* ordered AlP0.5Sb0.5 (No. 156), -2% axial strain in the [11-20] direction: DFT (PBEsol) (remark: without LO-TO splitting) highest zone-center phonon frequency 414 cm⁻¹
* Ti2Al3C4 (P63/mmc): PET-MAD-S 1.6 (machine-learned potential) shear modulus (Hill average) 144.9 GPa, Young's modulus (Hill average) 340.4 GPa, elastic constant C11 388.1 GPa, elastic constant C12 122.1 GPa, elastic constant C13 66.37 GPa, elastic constant C33 305.4 GPa
* MoCrO6 (No. 6): PET-OMAD-S+D3(BJ) (machine-learned potential) lowest optical phonon at the zone centre (negative if imaginary) 63.74 cm⁻¹
* PtCu (P4/mmm), at 6 GPa: DFT (PBEsol) change in volume -2.484 %
* vacancy-ordered double perovskite Cs2SnCl6, under biaxial strain of -1% in the (110) plane: PET-OMAD-S (machine-learned potential) volume 30.4 Å³ per atom [measured: unstrained Cs2SnCl6 (Fm-3m): volume 30.78 Å³/atom (diffraction)]
* GdCoAgB2 (No. 119), under 16 GPa pressure: DFT (PBEsol) lattice constant a 3.598 Å, lattice constant c 8.918 Å, density 9.946 g/cm³, mean distance to the nearest neighbour 2.133 Å, shortest distance from Ag to its first shell of neighbours 2.257 Å, longest distance from Ag to its first shell of neighbours 2.257 Å
* In5GaN6 (No. 156), under biaxial strain of -1.5% in the (0001) plane: DFT (PBEsol) strain normal to the (0001) plane 1.077 %
* MgZnSe2 (P3m1), +1.6% biaxial strain in the (0001) plane, other dimensions held: PBE0@PBE computed smallest direct gap 3.233 eV